Computed values

DFT-PBEsol gives tetragonal ordered HgS0.5Se0.5 (P-4m2) a crystal density of 7.809 g/cm³, an avg. NN distance rNN of 2.585 Å, a lattice constant a of 4.253 Å, a lattice parameter c of 6.021 Å and a mean distance between the mercury site and the 4 closest atoms of 2.606 Å.
DFT-PBEsol predicts that hcp Li (P63/mmc) has a crystal density of 0.565 g/cm³, an avg. NN distance rNN of 3.065 Å, a lattice constant a of 3.069 Å and a mean distance between the lithium site and the 12 closest atoms of 3.067 Å. As measured, it has a density of 0.544 g/cm³ (hcp, 78 K, X-ray diffraction) and a = 3.103 Å (hcp, 78 K, X-ray diffraction).
PBE+D3(BJ) gives monoclinic S5 Se3 Ta2 Ti2 (Pm) a crystal density of 6.035 g/cm³, an avg. NN distance rNN of 2.466 Å, a lattice constant a of 5.816 Å, a unit-cell parameter b of 3.345 Å, a lattice parameter c of 12.09 Å and an angle between the a and c axes of the conventional cell of 91.14 deg.
DFT-PBEsol predicts that hexagonal Sn (P6_3/mmc) (remark: doubtful) has a crystal density of 5.656 g/cm³. Experiment gives Sn (white tin (β, body-centred tetragonal), I41/amd) a density of 7.3 g/cm³.
DFT-PBE gives wurtzite AlN (P6_3mc) a crystal density of 3.196 g/cm³, an avg. NN distance rNN of 1.903 Å, a lattice constant a of 3.130 Å, a lattice parameter c of 5.019 Å and a mean distance between the aluminum site and the 4 closest atoms of 1.906 Å. In experiments on it, the density is 3.26 g/cm³ (hexagonal, theoretical) and a = 3.112, c = 4.982 Å (300 K).
DFT-PBE predicts that cubic Hg1 Ir3 N1 (Pm-3m) has a crystal density of 18.27 g/cm³, an avg. NN distance rNN of 2.252 Å, a lattice constant a of 4.159 Å and a mean distance between the mercury site and the 12 closest atoms of 2.941 Å.
PBE+D3(BJ) predicts that trigonal B5 In1 N4 P2 (P3m1) has a crystal density of 3.481 g/cm³, an avg. NN distance rNN of 1.749 Å, a lattice constant a of 2.630 Å, a lattice parameter c of 22.85 Å and a mean distance between the indium site and the 3 closest atoms of 2.336 Å.
DFT-PBE gives NiAs-type NiS (initially P63mc) a crystal density of 5.630 g/cm³, an avg. NN distance rNN of 2.378 Å, a lattice constant a of 3.452 Å, a lattice parameter c of 5.189 Å and a minimum Ni–neighbor distance d_min of 2.378 Å. As measured, NiS (P63/mmc) has a density of 5.5 g/cm³ (NiAs type) and a = 3.443, c = 5.362 Å (β, NiAs type, quenched from 600 °C, X-ray powder diffraction).
DFT-PBEsol gives rhombohedral Mg1 Nb1 O6 Sc2 (R32) a crystal density of 4.312 g/cm³, an avg. NN distance rNN of 1.941 Å, a lattice constant a of 5.459 Å, a lattice parameter c of 13.57 Å and a mean distance between the magnesium site and the 3 closest atoms of 1.951 Å.
DFT-PBEsol gives triclinic Bi2 Ge1 Sn1 Te5 (P1) (P1 ordering, 44% unlike pairs) a crystal density of 7.152 g/cm³, an avg. NN distance rNN of 2.947 Å, a lattice constant a of 7.496 Å, a unit-cell parameter b of 7.555 Å and a lattice parameter c of 11.49 Å.
DFT-PBEsol predicts that rhombohedral Cd1 F6 Sn1 (R-3) has a crystal density of 4.715 g/cm³, an avg. NN distance rNN of 2.009 Å, a lattice constant a of 5.348 Å, a lattice parameter c of 14.72 Å and a mean distance between the cadmium site and the 6 closest atoms of 2.219 Å. In the lab, it shows a = 5.37, c = 14.47 Å (diffraction).
DFT-PBEsol gives trigonal ordered Ge0.25Si0.75O2 (P312) (P312 ordering, 50% unlike pairs) a crystal density of 2.415 g/cm³, an avg. NN distance rNN of 1.626 Å, a lattice constant a of 5.083 Å and a lattice parameter c of 17.51 Å.